Crystal & Functional & E_form [eV per atom] & experimental value \\
\hline
spinel CdAl₂O₄ & r2SCAN meta-GGA & -2.71 & formation enthalpy -1917 kJ/mol, or -2.838 eV/atom (298 K, Kubaschewski's thermochemical tables) \\